GGA-PBE gives WCrB<sub>8</sub> (C2/m) a lattice constant a of 7.474 Å, a lattice constant b of 2.926 Å, a lattice constant c of 7.444 Å, a density of 6.646 g/cm³, a mean distance to the nearest neighbour of 1.838 Å and a β of the conventional cell of 98.37 °. Measurements on YPb3 (Pm-3m) at ambient pressure find a volume of 28.05 Å³/atom (diffraction). r²SCAN+SOC gives YPb3 (Pm-3m) (at 10 GPa) a volume of 25.0 Å³/atom. r²SCAN gives fluorite-type CoSi<sub>2</sub> (Fm-3m) (biaxially strained by -1.6% in the (001) plane) a lowest optical phonon at the zone centre (negative if imaginary) of 323.9 cm⁻¹. GGA-PBEsol gives NbCo (P-6m2) a formation energy of 0.18 eV/atom. GFN1-xTB (tight binding) gives Co<sub>2</sub>Ni<sub>2</sub>GeSi<sub>3</sub> (Pm) a lowest optical phonon at the zone centre (negative if imaginary) of 100.0 cm⁻¹. PBE+U gives ZnMn<sub>2</sub>O<sub>4</sub> (Fddd) a net magnetic moment of 0.00 μB/atom. Experiment gives Al2Cu (I4/mcm) a formation enthalpy of -9.75 kcal/mol (298 K). rSCAN gives fluorite-type Al<sub>2</sub>Cu a formation energy of -0.21 eV/atom. PET-OMAD-S (machine-learned potential) gives PbSi4CGe4 (R3m) (at 3 GPa) a volume of 19.3 Å³/atom. BLYP gives Cu<sub>2</sub>ScGaO<sub>4</sub> (P-3m1) a bulk modulus of 126 GPa. GGA-PBE predicts that MgSnZn<sub>2</sub>O<sub>4</sub> (P-42m) (P = 12 GPa) has a change in volume of -8.930 %. MACE-MPA-0 (machine-learned potential) gives Pb<sub>4</sub>Sn<sub>3</sub>Te<sub>7</sub> (C2/m) a lowest optical phonon at the zone centre (negative if imaginary) of 14.78 cm⁻¹. TPSS predicts that SbBN<sub>2</sub> (P-6m2) (lattice parameters set to AlBN<sub>2</sub> values) has a density of states within about 0.2 eV of the Fermi level of 0.432 states/eV per atom and a mean Fermi velocity of 4.142 10⁵ m/s. LAK predicts that ordered Zr<sub>0.5</sub>Ti<sub>0.5</sub>Se<sub>2</sub> (P-4m2) (remark: doubtful: it includes the strain energy of another functional's geometry) has a formation energy of -0.95 eV/atom. GGA-PBEsol predicts that K2SnO3 (Pnma) (+3% biaxial strain in the (100) plane) has a mean in-plane stress, positive in tension of 2.572 GPa. r²SCAN gives YSc2In3N6 (Cm) a formation energy of -1.01 eV/atom. GGA-PBEsol predicts that TiTaAl<sub>4</sub> (Imma) (ε_[010] = +1.5%, uniaxial) has a volume of 15.8 Å³/atom.